First-principles data

Compound; Symmetry; Case; Theory; Remark; Result; experiment
Ca8ZnCdO10; R-3m; -; MACE-MPA-0 (machine-learned potential); -; V/N 13.6 Å³ per atom; -
WSTe; -; 2D form; Stillinger-Weber (force field); without LO-TO splitting; highest-frequency Γ mode without LO–TO splitting 484 cm⁻¹; -
HfSiO4; Pmma; using the GeSiO4 cell parameters; PBE; -; "average distance from each atom to its closest neighbor 1.630 Å; ⟨d⟩ from the Hf site to its 4 NNs 1.817 Å"; -
cubic K2SiF6; Fm-3m; +1.6% uniaxial strain along [001]; BLYP; doubtful; direction-averaged hole mass m_h (harmonic mean) 5.046 m_e; -
Si2GeN4; P2_1/m; under uniaxial strain of +1% in the [100] direction; LDA; -; "longest center-to-vertex distance in the Ge coordination polyhedron 1.845 Å; mean transverse strain ε_trans -0.282 %"; -
SnGe3SSe3; Pmm2; -; PBEsol; -; V/N 22.3 Å³ per atom; -
In3PAs2; Pmm2; +2% (001) biaxial strain, out-of-plane dimension fixed; PBEsol; without LO-TO splitting; highest-frequency Γ mode without LO–TO splitting 298 cm⁻¹; -
La4LuSc3O12; P-1; +1.5% shear, axes [010] and [100]; mBJ; -; direction-averaged hole mass m_h (harmonic mean) 1.797 m_e; -
NiMn; P4/mmm; under uniaxial strain of -0.75% in the [001] direction; PBE; -; magnetic moment per atom 0.00 Bohr magnetons per atom; -
SiO2; Cc; uniaxial [010] strain of -3.6%, laterally clamped; PBEsol; doubtful; direction-averaged hole mass m_h (harmonic mean) 2.478 m_e; -
KYF4; R-3m; -; SevenNet-0 (machine-learned potential); -; "polycrystalline shear modulus in the Voigt-Reuss-Hill approximation 26.43 GPa; Hill-averaged Young's modulus 67.64 GPa; C11 96.94 GPa; C12 45.09 GPa; C13 26.68 GPa; C33 77.21 GPa"; -
Cd2SSe; Cm; under biaxial strain of +0.5% in the (100) plane; MACE-MPA-0+D3(BJ) (machine-learned potential); -; "strain energy E_s 0.212 meV per atom; average in-plane stress (σ_xx + σ_yy)/2 (tensile > 0) 0.254 GPa"; -
B3 AgCl; -; -; rSCAN; -; "C11 35.73 GPa; C12 35.46 GPa; C44 1.53 GPa"; -
natrite (Na2CO3); -; under biaxial strain of +1% in the (010) plane; PET-OMAD-S+D3(BJ) (machine-learned potential); -; "strain energy E_s 0.695 meV per atom; average in-plane stress (σ_xx + σ_yy)/2 (tensile > 0) 0.961 GPa"; -
CoNi; Imma; -; MEAM (force field); -; V/N 11.0 Å³ per atom; -
Sn2S3Se; -; 2D form, uniaxially strained by +1.5% along a shortest lattice vector; r²SCAN; -; resulting in-plane strain in the transverse direction -0.375 %; -
tetragonal LaVO4; I4_1/amd; under biaxial strain of +2% in the (100) plane; PET-OMat-S (machine-learned potential); -; V/N 16.0 Å³ per atom; unstrained LaVO4 (P21/c): volume 13.90 Å³/atom (293 K, diffraction)
Cu4CoNiSn2; Amm2; under uniaxial strain of +1.2% in the [001] direction; LDA; -; calculated band gap 0.00 eV; -
GaAlBN3; P3m1; pressure: 12 GPa; PET-MAD-S 1.6 (machine-learned potential); -; V/N 8.8 Å³ per atom; -
MgSiAs2; Pna2_1; -; PBEsol; -; electron band mass 0.38 m_e; -
InSc2N3; Cmcm; -; PBEsol; -; "crystal density 4.998 g/cm³; average distance from each atom to its closest neighbor 2.134 Å; unit-cell parameter a 11.21 Å; b-axis lattice constant 6.451 Å; c lattice constant 4.536 Å; ⟨d⟩ from the Sc site to its 4 NNs 2.161 Å"; -
hcp Li; P63/mmc; -; r²SCAN; doubtful; avg. Fermi velocity v_F 8.702 10⁵ m/s; -
SrCaZr2O6; P4/mmm; -; HSE06@PBE; -; calculated band gap 5.30 eV; -
NiAs-type MoN; P63/mmc; -1.5% biaxial strain in the (11-20) plane; PBE; -; ε_zz (z normal to the (11-20) plane) 1.181 %; -